| formula | symmetry | method | volume [A^3/atom] | observed |
|---|---|---|---|---|
| Tl<sub>6</sub>UO<sub>6</sub> | R-3 | r²SCAN | 20.7 | - |
| Er<sub>3</sub>Ag<sub>3</sub>Ga<sub>8</sub> | Immm | r²SCAN | 18.4 | - |
| CaPd<sub>2</sub>Ag<sub>3</sub> | P6/mmm | r²SCAN | 19.5 | - |
| LaZnAl | Pnma | r²SCAN | 23.0 | - |
| Hf<sub>2</sub>N<sub>2</sub>Se | Immm | r²SCAN | 17.5 | - |
| KBaAg<sub>2</sub>Te<sub>4</sub> | I4mm | r²SCAN+rVV10 | 30.7 | - |
| Y<sub>4</sub>Pd<sub>3</sub>Ga<sub>16</sub> | P4/mmm | r²SCAN | 18.2 | - |
| Ti<sub>4</sub>InC<sub>2</sub>Se | P-6m2 | r²SCAN | 14.2 | - |
| Pd<sub>8</sub>Pt<sub>2</sub>Ag | C2/m | r²SCAN | 15.2 | - |
| Rb<sub>2</sub>NpBr<sub>4</sub>Cl<sub>2</sub> | C2/m | r²SCAN+U | 34.9 | - |
| RbNiPaTe<sub>3</sub> | P2<sub>1</sub>/m | r²SCAN+rVV10 | 32.9 | - |
| Rb<sub>2</sub>Co(SO<sub>4</sub>)<sub>2</sub>·6H<sub>2</sub>O | P2<sub>1</sub>/c | r²SCAN+U | 11.0 | volume = 11.07 Å³/atom (293 K, diffraction) |
| Ce2Ni12As7 | P-6 | r²SCAN | 13.9 | - |
| Sr<sub>2</sub>PtAuP<sub>2</sub> | P-6m2 | r²SCAN | 22.6 | - |
| FeIr<sub>3</sub> | C2/m | r²SCAN | 13.8 | - |
| Cs<sub>2</sub>CuH<sub>4</sub>F<sub>10</sub> | P2<sub>1</sub>/c | r²SCAN | 14.5 | - |
| Cu<sub>8</sub>Ge<sub>2</sub>As | Immm | r²SCAN | 13.2 | - |
| Zr<sub>3</sub>GaO | Cmcm | r²SCAN | 16.9 | - |
| HfFeGa | Amm2 | r²SCAN | 15.4 | - |
| Cu<sub>2</sub>Mn(AsO<sub>4</sub>)<sub>2</sub> | P-1 | r²SCAN+U | 12.1 | - |
| LiTlY<sub>2</sub>Cl<sub>8</sub> | P2/m | r²SCAN+rVV10 | 28.0 | - |
| Zr<sub>2</sub>RhGe<sub>2</sub> | C2/m | r²SCAN | 17.7 | - |
| La<sub>2</sub>Rh<sub>3</sub>AuSn<sub>4</sub> | P-4m2 | r²SCAN | 22.5 | - |
| NaC<sub>2</sub>N<sub>3</sub> | P2<sub>1</sub>/c | r²SCAN | 12.4 | volume = 12.49 Å³/atom (295 K, diffraction) |